| Formula | Space group | Case | Functional | Average volume per atom [A^3/atom] | experiment |
|---|---|---|---|---|---|
| zinc-blende ZnTe | - | +1.6% biaxial strain in the (001) plane | r²SCAN | 29 | unstrained ZnTe (F-43m): volume 28.22 Å³/atom (diffraction) |
| GeSiSb2O | No. 9 | -1% uniaxial strain along [001] | GGA-PBEsol | 23 | - |
| tungsten trisulfide | No. 129 | - | PET-OMAD-S (machine-learned potential) | 28 | - |
| Zr2Ni | No. 140 | - | LDA | 17 | volume 18.47 Å³/atom (diffraction) |
| CaCu2O4 | No. 88 | -1.5% biaxial strain in the (001) plane | MACE-MPA-0 (machine-learned potential) | 11 | - |
| Ge2Sc2Te5 | No. 164 | +1.5% uniaxial strain along [0001] | LDA | 27 | - |
| rock-salt lead telluride | - | - | GGA-PBEsol | 33 | volume 33.61 Å³/atom (298 K, diffraction) |
| AuAlSbCl | R3m | at 1.5 GPa | GGA-PBE | 24 | - |
| Pb3Se2Te | No. 12 | Immm order | GGA-PBE | 32 | - |
| Cd2SeTe | R3m | - | GGA-PBE | 33 | - |
| CoNiGeSi | No. 4 | -2% biaxial strain in the (001) plane | GGA-PBE | 12 | - |
| wurtzite-derived zinc silicon nitride | - | -3% uniaxial strain along [010] | CHGNet 0.3.0 (machine-learned potential) | 10 | - |
| SnGe | No. 216 | - | r²SCAN | 29 | - |
| B2 lithium auride | - | - | r²SCAN+D3(BJ) | 14 | - |
| CSi5 | No. 156 | - | r²SCAN | 17 | - |
| Bi2Te3 | R-3m | - | MACE-MPA-0+D3(BJ) (machine-learned potential) | 34 | volume 33.95 Å³/atom (diffraction) |